crystal & symmetry & system & method & calculated band gap [eV] & experiment \\
\hline
ordered ZnSi$_{0.75}$Ge$_{0.25}$N$_2$ & P1 & at 6 GPa & HSE06 & 4.78 & - \\
BiLu$_2$O$_6$Sc & R3 & - & AK13 & 3.88 & - \\
KLaO$_2$ & R3m & - & RS-DDH & 6.12 & - \\
Mo$_3$S$_4$Te$_4$Ti & P3m1 & under uniaxial strain of +1% in the [11$\bar{2}$0] direction & HSE06+D3(BJ) & 0.00 & - \\
GaGeSrZn$_2$ & I4mm & - & HSE06 & 0.00 & - \\
β′-MoO$_3$ & - & (001) biaxial strain, ε$_∥$ = +2%, ε$_⊥$ = 0 & DD-r²SCANH & 2.77 & unstrained MoO3 (orthorhombic layered, Pnma): band gap 3.0 eV \\
Mo$_3$Ta$_2$V & P4/mmm & using the Ta$_2$NbMo$_3$ cell parameters & PBEsol & 0.00 & - \\
CsCaSb & P4/nmm & on the lattice of CsSrSb & HSE06 & 1.78 & - \\